Calculated properties

- Sr<sub>2</sub>PbO<sub>4</sub> [Pbam, no. 55]: r2SCAN meta-GGA formation energy -2.27 eV per atom [lab value: formation enthalpy -1565 kJ/mol (powder, 298.15 K, isoperibol solution calorimetry in 6M HCl)]
- Ca5GaSi2 [I4/mcm]: r2SCAN meta-GGA formation energy -0.52 eV per atom
- antiperovskite Mn3ZnC [Pm-3m]: GGA-PBE formation energy -0.01 eV per atom
- ordered RaZr<sub>0.5</sub>Ti<sub>0.5</sub>O<sub>3</sub> [R3m, no. 160]: r2SCANh formation energy -3.42 eV per atom